Sr5Mn5O13 (P4/m): calculated and measured properties

Volume
- experiment: 12.29 Å³/atom (293 K, diffraction)
- calculated, HSE06 hybrid DFT: 12.22 Å³/atom
- calculated, r2SCAN+rVV10: 12.06 Å³/atom
- calculated, r2SCAN+U: 12.32 Å³/atom
- calculated, r2SCAN meta-GGA: 12.23 Å³/atom